Simulation summary

1. BaAgAs (space group P63/mmc): DFT (PBEsol) ρ_calc 6.636 g/cm^3, average nearest-neighbour interatomic distance 2.906 angstrom, length of lattice vector a 4.567 angstrom, length of lattice vector c 8.868 angstrom, ⟨dNN⟩ (As site, 3-fold coordination) 2.637 angstrom [observed: a = 4.613, c = 8.896 Å (diffraction)]
2. rhombohedral InAlN2 (space group R3m), (0001)-plane biaxial strain: -1%: DFT (PBEsol) strain along the (0001) plane normal 0.520 %
3. cubic LuTl3 (space group Pm-3m): PET-OMAD-S (machine-learned potential) atomic volume 25 Å^3/atom [observed: volume = 25.18 Å³/atom (diffraction)]
4. 2H-AlN: DFT (PBE) atomic volume 11 Å^3/atom [observed: volume = 10.43 Å³/atom (diffraction)]
5. rhombohedral CdGeN2 (space group R-3m): DFT (PBEsol) K0 189 GPa
6. hexagonal SiC (space group P-6m2), (0001)-plane biaxial strain: -1.5%: PBEsol on HSE06 bands + SOC isotropically averaged electron mobility μe at 300 K 179.3 cm²/(V s), electron mobility μn (avg. in strained plane, T = 300 K) 234.4 cm²/(V s), out-of-plane electron mobility at 300 K under in-plane strain 69.17 cm²/(V s), p-type carrier mobility at 300 K (orientational average) 54.45 cm²/(V s), average hole mobility in the strained plane at 300 K 67.93 cm²/(V s), p-type carrier mobility at 300 K, perpendicular to the plane of applied strain 27.49 cm²/(V s) [observed: SiC (4H, P63mc): electron mobility = 1000 cm²/(V s) (298 K, undoped); unstrained SiC (4H): hole mobility = 120 cm²/(V s) (300 K, maximum)]
7. tetragonal RhCuTi2 (space group P4/mmm), lattice fixed to that of RhCuAl2: WC density of states within about 0.2 eV of the Fermi energy 1.089 states/eV per atom
8. Nb2TaC3 (space group P-3m1), on the lattice of Hf2TaC3: DFT (PBE) density of states within about 0.2 eV of the Fermi energy 0.342 states/eV per atom